Simulation summary

r2SCAN gives ordered Hf0.5Zr0.5Si(1 1 0) (P4/mmm) (film thickness 13.3 Å) a surface energy per unit area of 1.11 J/m^2. PBEsol predicts that hcp Cu (P63/mmc) has an average DOS within approximately ±0.4 eV of the Fermi level of 0.332 states/eV per atom. HSE06 gives a Ge substitutional on Pd in MoSi2-type PdTi2 (1/9 substitution) an average DOS within approximately ±0.4 eV of the Fermi level of 0.492 states/eV per atom. rMS-RPBEl gives Sn2Zn3CuPt (P63/mmc) an average DOS within approximately ±0.4 eV of the Fermi level of 0.260 states/eV per atom. PBEsol gives Cs4H3Br (Pmmm) a formation energy of -0.60 eV atom⁻¹. r2SCAN gives Li2NaSb(1 1 0) (Fm-3m) (film thickness 7.2 Å) an electron affinity χ of 3.16 eV. OFR2 predicts that Ni3PdGeSi3 (R3) has an average DOS within approximately ±0.4 eV of the Fermi level of 0.399 states/eV per atom. PBEsol predicts that BiCuSF2 (Cmcm) has an electron effective mass of 0.41 mₑ. HSE06 predicts that FeSc2Si2(0 1 0) (C2/m) (film thickness 3.9 Å) (remark: doubtful: it includes the strain energy of another functional's geometry) has a surface energy per unit area of 2.17 J/m^2. PET-OMAD-S (machine-learned potential) predicts that ZnNaCsS2(0 0 1) (C2/c) (film thickness 8.2 Å) has a surface energy per unit area of 0.33 J/m^2. PET-OMAD-S (machine-learned potential) gives Ir3Ti4 (P63/m) an average volume per atom of 15.1 Å^3/atom. HSE06 gives a neutral Ge-site vacancy (site 1 of 2) in ordered Sn0.25Ge0.75Se2 (C2) (supercell size: 36 atoms) a mean radial displacement of the defect's first coordination shell (positive outward) of -0.599 Å and a largest displacement magnitude among host-lattice atoms of 2.238 Å. HSE06 gives BiSnAg(11-20) (R-3m) (film thickness 9.0 Å) an average DOS within approximately ±0.2 eV of the Fermi level of 0.349 states/eV per atom. TASK predicts that GaCdSbTe(11-20) (R3m) (film thickness 8.8 Å) has an electron affinity χ of 3.33 eV. PBEsol gives a Sb substitutional on Te in BaLi2SiTe4 (I-42m) (1/16 substitution) a total magnetization of the cell of 0.926 Bohr magnetons and a largest single-site spin moment (m_max) of 0.205 Bohr magnetons. HSE06 gives neutral P on the Pt site (site 1 of 4) in Pt7HfCa2P3 (I-4m2) (26-atom supercell, elemental reference states) (remark: doubtful: it includes the strain energy of another functional's geometry) a ΔE_f of 2.60 eV. r2SCAN gives ordered Mg0.2Cd0.8Se (Cm) a formation energy of -0.90 eV atom⁻¹. HSE06+D3(BJ) predicts that CuC2N3 (Cmcm) has a theoretical largest energy gap near the Fermi level of 3.442 eV and a theoretical energy of the lowest unoccupied state relative to the highest occupied state of 3.442 eV. r2SCAN predicts that Al11RuY (C2/m) has an a-axis length of 5.197 Å, a length of lattice vector b of 12.61 Å and a c of 7.035 Å. HSE06 gives a Sb substitutional on Te in a sheet of ZrTeHI (1/9 substitution) (remark: doubtful) an electron affinity χ of 3.74 eV. r2SCAN predicts that SnAlS2(1 0 0) (I4/mcm) (film thickness 3.9 Å) has a surface energy per unit area of 0.23 J/m^2. r2SCAN+SOC gives an As substitutional on Bi in Bi3Ca5 (P63/mcm) (1/12 substitution) (remark: doubtful: it includes the strain energy of another functional's geometry) an energy of substitution of -0.58 eV. r2SCAN predicts that trigonal BiPO4 has an a-axis length of 7.003 Å and a c of 6.473 Å. In the lab, BiPO4 (P3121) shows a = 6.966, c = 6.46 Å (diffraction). PET-OMat-S (machine-learned potential) predicts that Zn2YbAs2(11-20) (P-3m1) (film thickness 6.2 Å) has a surface energy per unit area of 0.63 J/m^2.